Computed values

Calculations on TaNb2C3 (No. 164) with SevenNet-0 (machine-learned potential) yield an elastic constant C44 of 176.4 GPa.

Calculations on La2NP (R-3m) with DFT (PBE) yield a lowest optical phonon at the zone centre (negative if imaginary) of -112.7 cm⁻¹.

With PET-OMat-S (machine-learned potential), we obtain for In2PSb (R-3m) a shear modulus (Hill average) of 18.54 GPa, a Young's modulus (Hill average) of 49.49 GPa, an elastic constant C11 of 81.68 GPa, an elastic constant C12 of 37.05 GPa, an elastic constant C13 of 36.99 GPa and an elastic constant C33 of 65.61 GPa.

With PBE+D3(BJ), we obtain for ordered W0.5Mo0.5S1.5Te0.5 (No. 156) ((0001) in-plane biaxial strain of -1.5%) a volume of 18.3 Å³ per atom.

With mBJ, we obtain for ordered PbHf0.5Ti0.5O3 (No. 225) ((001) plane strained biaxially by +2%, remaining dimensions unchanged) a hole mass (harmonic mean over directions) of 0.567 m_e.

With WC, we obtain for ordered Na0.5Li0.5S (No. 194) ((0001) in-plane biaxial strain of +1.5%) an electron effective mass of 0.40 electron masses.

Calculations on beta-tin Si (I41/amd) (+1.5% uniaxial strain along [110]) with DFT (PBEsol) yield a lattice constant a of 4.803 Å, a lattice constant c of 2.625 Å, a density of 3.082 g/cm³, a mean distance to the nearest neighbour of 2.489 Å, a shortest distance from Si to its first shell of neighbours of 2.489 Å and a longest distance from Si to its first shell of neighbours of 2.625 Å. In experiments on unstrained Si (cubic, Fd-3m), the density is 2.33 g/cm³ (298 K).

Calculations on AgAuRe2O8 (I-4) with DFT (PBEsol) yield a formation energy of -1.12 eV per atom.

With SevenNet-l3i5 (machine-learned potential), we obtain for KLaZr2O6 (No. 25) a formation energy of -3.14 eV per atom.

Calculations on Ru2WVO8 (No. 65) with r2SCAN meta-GGA yield a volume of 10.4 Å³ per atom.

With HSE06@PBE, we obtain for HgZn3S4 (P-4m2) (+2.4% biaxial strain in the (001) plane) a computed band gap of 2.26 eV.

With MACE-MPA-0 (machine-learned potential), we obtain for NbMoIr3Co3 (No. 6) a bulk modulus of 283 GPa.

With vdW-DF-cx, we obtain for cubic perovskite KNiF3 ((001) in-plane biaxial strain of +1.5%) a computed band gap of 1.16 eV. In experiments on unstrained KNiF3 (cubic perovskite, Pm-3m), the band gap is 6.2 eV (approximate value).

With r2SCAN meta-GGA, we obtain for Ni4Mn3SnO12 (No. 204) a magnetic moment of 0.82 μB per atom.

Calculations on trigonal Se (P3221) (+1% biaxial strain in the (0001) plane, other dimensions held) with r2SCAN+rVV10 yield an energy relative to the unstrained cell of 0.273 meV/atom and a mean in-plane stress, positive in tension of 0.292 GPa.

Calculations on tetragonal LaOF with PET-MAD-S 1.6+D3(BJ) (machine-learned potential) yield a volume of 15.5 Å³ per atom. In experiments on it, the volume is 16.32 Å³/atom (diffraction).